When the (110) surface plane of double perovskite Cs₂AgInF₆ (6.4 Å slab) is calculated with LDA (remark: doubtful: it includes the strain energy of another functional's geometry), the surface formation energy is 0.43 J/m^2.
When the P_O defect (site 1 of 2) in PbAl₂SnO₆ (R3) (8.33% P doping) is calculated with rSCAN, the total spin moment ms of the cell is 1 Bohr magnetons and the max. atomic spin moment ms is 0.318 Bohr magnetons.
When the (100) surface plane of CaAg (Cmcm) (4.1 Å slab) is calculated with vdW-DF-C09, the surface formation energy is 1.03 J/m^2.
When the (101) surface plane of iron monoxide (P4₂/mmc) (7.3 Å slab) is calculated with revPBE (remark: not the ground state), the calculated band-gap energy is 0.00 eV.
We ran PBEsol on the V_N⁰ defect (site 6 of 6) in Sn₂Ge₃SiN₈ (Cm) (vs. pure elements, 28 atoms/cell) and found that its E_form is 1.88 eV.
We ran PBEsol on the (001) surface plane of bismuth antimonide (P2/c) (9.6 Å slab) and found that its surface formation energy is 0.33 J/m^2.
We ran rSCAN on the (100) surface plane of BaCdAsF (P4/nmm) (4.4 Å slab) and found that its IP is 3.79 eV.
When a slab cut parallel to the (0001) plane of aluminium nitride (~15 Å thick, outermost Al replaced by In) is calculated with PBEsol, the IP is 2.63 eV.
When ZrTa₂Nb₃N₆ (Amm2) is calculated with LAK, the average DOS within approximately ±0.4 eV of the Fermi level is 0.280 states/eV per atom.
When InAl₃As₃P (Cm) is calculated with r²SCAN, the V/N is 23.5 Å3/atom.
We ran LDA on Fe3Ni2 (R-3m) and found that its average DOS within approximately ±0.2 eV of the Fermi level is 1.278 states/eV per atom, its spin polarization near the Fermi level is -71.85 % and its max. atomic spin moment ms is 2.652 Bohr magnetons. In experiments on Fe0.6Ni0.4 (alloy, Fm-3m), the ordered moment is 2.44 μB (polycrystal, for Fe, 298 K, disordered, neutron scattering).
We ran LDA on a 2D slab of BiSbSeTe₂ (R3m) (3L) (remark: doubtful) and found that its electron affinity χ is 4.44 eV.
We ran PBEsol on the Si_Co⁰ defect in IrCoSi₄ (R-3m) (vs. pure elements, 24 atoms/cell) and found that its E_form is 2.55 eV.
When Ta substituting for Sc in ScNi2 (Fd-3m) (1 in 8) is calculated with r²SCAN (remark: doubtful: it includes the strain energy of another functional's geometry), the substitution energy is 1.13 eV.
We ran PBEsol on the (10-10) surface of hexagonal-diamond Ge (P63/mmc) (10.4 Å film, hydrogen-capped) and found that its electron affinity χ is 3.59 eV.
When the (110) surface plane of Mn₂NiZn (P4/mmm) (8.2 Å slab) is calculated with PBEsol, the average DOS within approximately ±0.2 eV of the Fermi level is 0.655 states/eV per atom, the spin polarization near the Fermi level is -26.00 % and the max. atomic spin moment ms is 3.491 Bohr magnetons.
When the (001) surface plane of tetragonal caesium superoxide (10.7 Å slab) is calculated with PBE, the average DOS within approximately ±0.2 eV of the Fermi level is 2.355 states/eV per atom.
When the (001) surface plane of orthorhombic nickel monogermanide (11.5 Å slab) is calculated with PBE (remark: doubtful: it includes the strain energy of another functional's geometry), the surface formation energy is 1.42 J/m^2.
We ran r²SCANh on In2GaAlO6 (R3) and found that its calculated band-gap energy is 3.41 eV.
We ran PBE on the (11-20) surface plane of ordered Cd₀.₅Zn₀.₅O (P3m1) (6.9 Å slab) and found that its mean nearest-neighbour distance is 1.994 Å, its height difference between the highest and lowest nuclei in the film is 5.504 Å and its smallest interatomic separation is 1.891 Å.
We ran PET-MAD-S 1.6 (machine-learned potential) on the (11-20) surface of InGaPAs (R3m) (8.1 Å film) and found that its surface formation energy is 0.56 J/m^2.
When the (11-20) surface plane of ordered Sn₀.₂₅Ge₀.₇₅ (R3m) (d_slab = 8.5 Å, hydrogen termination) is calculated with r²SCAN+D3(BJ)-ATM, the IP is 4.65 eV.
When the (11-20) surface plane of ordered InAs₀.₅Sb₀.₅ (P3m1) (4.5 Å slab) is calculated with revPBE+D3(BJ) (remark: doubtful: it includes the strain energy of another functional's geometry), the surface formation energy is 0.52 J/m^2.
When HfZrTi₂O₈ (P2) is calculated with AM05, the V/N is 12.7 Å3/atom.
We ran PET-OMAD-S+D3(BJ) (machine-learned potential) on the (100) surface plane of ordered GaP₀.₄As₀.₆ (Imm2) (7.9 Å slab) and found that its surface formation energy is 1.02 J/m^2.
When the (010) surface of Cd4S2SeTe (Cm) (4.3 Å film) is calculated with PBEsol, the surface formation energy is 0.26 J/m^2.
We ran PBE0@PBE on a sheet of WTe2 (R3m) (4 layers) and found that its calculated band-gap energy is 1.97 eV. In experiments on WTe2 (1T' monolayer, Pmn21), the band gap is 0.06 eV (monolayer, film, doped, ARPES).
We ran revPBE on the V_Te⁰ defect (next to 3 Mo) in MoTaTe₄ (P-6m2) (calculated in a cell of 24 atoms) (remark: doubtful: the cells may differ in a second way, such as a distortion that only some of them made, so their differences needn't come from the stated change) and found that its average DOS within approximately ±0.4 eV of the Fermi level is 0.564 states/eV per atom.
We ran HSE06@PBE on the (11-20) surface plane of ordered ZnS₀.₅Se₀.₅ (R3m) (7.8 Å slab) and found that its electron affinity χ is 3.31 eV.
When W2Mo5 (C2/m) is calculated with EAM (force field) (remark: without LO-TO splitting), the maximum zone-center phonon frequency (no LO-TO splitting) is 274 cm⁻¹.
We ran PBEsol on the V_Nb⁰ defect (next to 2 Ge and 8 Si) in NbWGeSi₃ (Pm) (calculated in a cell of 24 atoms) and found that its mean radial displacement of the defect's first coordination shell (positive outward) is -0.062 Å and its maximum atomic displacement in the host lattice is 0.147 Å.
When the P_S defect in tungsten(IV) sulfide (P6₃/mmc) (1-in-16 replacement) is calculated with PET-OMat-S+D3(BJ) (machine-learned potential), the substitution energy is 1.51 eV.